Compound  Symmetry  Method  Remark  Result  observed
copper titanium niobium oxide Cu₃Ti₃NbO₁₂  R3̄, No. 148  r2SCAN  -  Cu 3d orbital occupancy per atom 9.1; occupied Cu 3d band centre relative to EF -2.69 eV; Ti 3d orbital occupancy per atom 1.9; occupied Ti 3d band centre relative to EF -3.96 eV; Nb 4d orbital occupancy per atom 2.5; occupied Nb 4d band centre relative to EF -4.89 eV  -
cesium rubidium strontium iodide CsRbSrI₄  I4mm, No. 107  r2SCAN+rVV10 shifted to the HSE06 gap  -  no(589 nm) 1.78; refractive index nc at 589 nm 1.79  -
EuHfSi₂O₇  C2, No. 5  r2SCAN shifted to the HSE06 gap  -  refractive index (589 nm, nearly ⊥ ab plane) 1.78; refractive index along the b axis at 589 nm 1.91; refractive index at 589 nm for light polarized at 4° to a 1.92  -
Mg₃Au₅ intermetallic  Cmmm, No. 65  r2SCAN  -  mean imaginary dielectric constant ε₂ due to interband transitions at wavelengths of 800 to 2500 nm 44  -
Y₆SbP₂Te₃  C2/m, No. 12  r2SCAN+rVV10  -  ħω_p (intraband, unscreened) 2.66 eV; minimum unscreened plasma energy over polarizations 2.11 eV; position of the lowest plasmon resonance 16.00 eV; solar energy absorption of an opaque layer 62 %; T_lum (film thickness 10 nm) 53 %; width of the hyperbolic region 0.30 eV  -
francium lutetium silver bromide Fr₂LuAgBr₆  Fm3̄m, No. 225  r2SCAN+rVV10  -  Fr-site Vzz 0.00 ×10²¹ V/m²; Ag-site Vzz 0.00 ×10²¹ V/m²; Lu-site Vzz 0.00 ×10²¹ V/m²; Br-site Vzz 15.5 ×10²¹ V/m²; asymmetry parameter η of the Br EFG tensor 0.00; Br NQCC (absolute value) 116 MHz  -
SrPt4As6  C2/c  r2SCAN + SOC  -  valence-band spin-splitting energy 0.00 meV; valence-band spin-splitting coefficient α 0.00 eV Å; conduction band spin-splitting energy 0.00 meV; spin-splitting coefficient α for conduction electrons 0.00 eV Å  -
ErAgSn intermetallic  P6₃mc, No. 186  r2SCAN  metallic, and in good metals electrons carry most of the heat  ratio of bulk to shear moduli (K/G) 1.76; speed of longitudinal sound waves 3.88 km/s; transverse sound velocity 2.21 km/s; average speed of sound 2.46 km/s; θD 256 K; minimum lattice thermal conductivity κ_min 0.57 W m⁻¹ K⁻¹  -
nickel platinum silicide Ni₃PtSi₄  Pm, No. 6  r2SCAN  -  C11 302 GPa; C12 161 GPa; C13 109 GPa; C22 251 GPa; C23 147 GPa; C33 266 GPa  -
ordered SrTe₀.₅S₀.₅  P6₃/mmc, No. 194  r2SCAN+rVV10  -  energy spacing of the two uppermost valence bands 0.00 eV  -
β-Rb₂CO₃  Pnma, No. 62  r2SCAN  -  C-site Vzz 3.09 ×10²¹ V/m²; asymmetry parameter η of the C EFG tensor 0.03  -
Sc5GaSn3  P63/mcm  r2SCAN  -  d ln M/d ln V 3.10; bulk modulus B 76.9 GPa  -
C₁₀H₁₀N₄  P2₁2₁2, No. 18  r2SCAN+rVV10  -  average volume per atom 8.7 Å3/atom  volume = 9.58 Å³/atom (300 K, diffraction)
strontium bismuth oxide Sr₂BiO₄  Pbam, No. 55  r2SCAN  -  real dielectric function ε1(633 nm) 4.8; imaginary part of the dielectric constant at a wavelength of 633 nm 0.04  -
cerium yttrium nitride Ce₅Y₃N₈  R3̄m, No. 166  r2SCAN  -  worst-axis ρ0λ 61.6 ×10⁻¹⁶ Ω m²  -
SbO₂  Pnna, No. 52  r2SCAN  -  effective mass of electrons 0.81 m₀  -
lithium lanthanum neptunium oxide LiLaNpO₅  C2/c, No. 15  r2SCAN+U  -  average net Bader charge per Li atom 0.90 e; average net Bader charge per La atom 2.21 e; average net Bader charge per Np atom 2.81 e; average net Bader charge per O atom -1.18 e  -
Ba₂Sr intermetallic  I4/mmm, No. 139  r2SCAN  -  ħω_p (intraband, unscreened) 1.98 eV; minimum unscreened plasma energy over polarizations 1.78 eV; position of the lowest plasmon resonance 3.49 eV; transparency bandwidth above the plasmon resonance 0.00 eV; localized surface plasmon resonance quality factor −ε1/ε2 at 633 nm 0.74; solar energy absorption of an opaque layer 45 %  -
aluminum chromium oxide Al₃CrO₆  Pc, No. 7  r2SCAN+U  -  electron DOS mass mde 8.0 m₀; effective conduction band density of states (300 K) 5.6e+20 cm⁻³; energy separation to the next conduction band of the same spin 0.20 eV; hole eff. mass 6.8 m₀; density of states effective mass of holes 12 m₀; Nv at 300 K 1.1e+21 cm⁻³  -
Rb₃SiTe₃  C2/m, No. 12  r2SCAN+rVV10  -  Si-site Vzz -2.17 ×10²¹ V/m²; asymmetry parameter η of the Si EFG tensor 0.00  -
MnNiIr₂ intermetallic  P4/mmm, No. 123  r2SCAN  -  average Bader volume per Mn atom 9.1 Å^3; average Bader volume per Ni atom 10.1 Å^3; average Bader volume per Ir atom 16.3 Å^3  -
OsOF₄  P2₁/c, No. 14  r2SCAN+rVV10  -  Os–O nearest-neighbor distance 1.64 Å; Os–F nearest-neighbor distance 1.85 Å  -
lanthanum nickel palladium germanide La₂Ni₃PdGe₄  P4̄m2, No. 115  r2SCAN  -  La 5d orbital occupancy per atom 2.3; occupied La 5d band centre relative to EF -2.77 eV; La 4f orbital occupancy per atom 0.2; occupied La 4f band centre relative to EF -1.93 eV; Ni 3d orbital occupancy per atom 8.9; occupied Ni 3d band centre relative to EF -1.96 eV  -
BaAgGa2Ge  Imm2  r2SCAN  -  mean imaginary dielectric constant ε₂ due to interband transitions at wavelengths of 800 to 2500 nm 29  -